Calculated properties

- ordered GeSe$_{0.8}$Te$_{0.2}$ in I4/mmm, No. 139: HSE06 mean atomic volume 23 Å3/atom
- Al2 B1 N3 in Cc, No. 9: MS1 mean atomic volume 9 Å3/atom
- As1 In6 N1 P4 in P3m1, No. 156, under an applied pressure of 1 GPa: PBEsol mean atomic volume 24 Å3/atom
- Ca3 F8 Pb1 in Pm$\bar{3}$m, No. 221, (001) biaxial strain, ε = -0.8%: PBEsol mean atomic volume 14 Å3/atom
- CoSnCl5F in P1, at 0.5 GPa: PBEsol mean atomic volume 21 Å3/atom
- Cd2 Hg1 Te6 Zn3 in P3m1, No. 156: HSE06 mean atomic volume 32 Å3/atom
- Cd3In2GaP3Se3 in Cm: HISS+SOC mean atomic volume 26 Å3/atom
- ordered Cd$_{0.4}$Hg$_{0.6}$S$_{0.4}$Te$_{0.6}$ in R3m, No. 160: LDA mean atomic volume 30 Å3/atom
- H4 Pd1 Sr2 in I4/mmm, No. 139: SevenNet-0 (machine-learned potential) mean atomic volume 16 Å3/atom
- Hg1 Li1 Pt1 Ta1 in F$\bar{4}$3m, No. 216: LDA mean atomic volume 15 Å3/atom
- Ta3VW4 in P4/mmm: LAK mean atomic volume 17 Å3/atom
- Ag2 F6 Rb1 Rh1 in R$\bar{3}$, No. 148, (11$\bar{2}$0) biaxial strain, ε = -0.8%: SevenNet-l3i5 (machine-learned potential) mean atomic volume 17 Å3/atom
- ZnIn2TiO6 in R3: r2SCAN mean atomic volume 12 Å3/atom
- B27-TiB: r2SCAN mean atomic volume 11 Å3/atom [measured: volume = 10.67 Å³/atom (diffraction)]
- Ba2Ga2Al2Se3S5 in P1: r2SCAN mean atomic volume 27 Å3/atom
- AlBN2 in Cm, at 3 GPa: r²SCAN+rVV10 mean atomic volume 9 Å3/atom
- Sc2Ga2InN5 in Immm: vdW-DF2 mean atomic volume 12 Å3/atom
- In1 Nb3 in P4/mmm, No. 123: HISS mean atomic volume 19 Å3/atom [measured: In1 Nb3 (Pm-3n): volume = 18.64 Å³/atom (diffraction)]
- C11b Cr2Al in I4/mmm: LDA mean atomic volume 12 Å3/atom
- Cu3 P1 Te4 in P$\bar{4}$3m, No. 215: r²SCAN+SOC mean atomic volume 26 Å3/atom
- Ir3 W2 Zn1 in P4/mmm, No. 123: MS2 mean atomic volume 14 Å3/atom
- ordered H$_2$Mg$_{0.5}$Cd$_{0.5}$O$_2$ in P1, No. 1: optB86b-vdW mean atomic volume 9 Å3/atom
- C5 Nb2 Si3 in P3m1, No. 156: OFR2 mean atomic volume 12 Å3/atom
- Ag1 Au1 Cs2 K2 Sb2 in P$\bar{1}$, No. 2: PBEsol mean atomic volume 36 Å3/atom
- Cd3HgSe2Te2 in P3m1: PBEsol mean atomic volume 31 Å3/atom
- Co7 Ge1 in Fm$\bar{3}$m, No. 225: MACE-MPA-0 (machine-learned potential) mean atomic volume 11 Å3/atom
- Ga1 In1 O1 Se2 in Cc, No. 9: PBEsol mean atomic volume 26 Å3/atom
- S4 Sc3 in I4/mmm, No. 139: AM05 mean atomic volume 19 Å3/atom
- wurtzite ZnTe, (10$\bar{1}$0) biaxial strain, ε = +1.2%: r2SCAN mean atomic volume 29 Å3/atom [measured: unstrained ZnTe (P63mc): volume = 27.59 Å³/atom (diffraction)]
- Ag1 Be1 Cu1 Ge1 S4 in I$\bar{4}$, No. 82: PET-MAD-S 1.6 (machine-learned potential) mean atomic volume 18 Å3/atom
- wurtzite AlN in P63mc, -1.5% biaxial strain in the (11-20) plane: MEAM (force field) mean atomic volume 10 Å3/atom [measured: unstrained AlN (P63mc): volume = 10.43 Å³/atom (diffraction)]
- Pb3SnS4 in P4/mmm: rSCAN mean atomic volume 26 Å3/atom